Calculated properties

rhombohedral BiFeO3, -3% biaxial strain parallel to (0001), zero out-of-plane strain; LDA+U; calculated Eg^dir: 2.148 eV
GeI2 in R-3m; evGW0@r²SCAN; calculated Eg^dir: 2.952 eV [lab value: GeI2 (P-3m1): band gap = 2.59 eV (optical measurement)]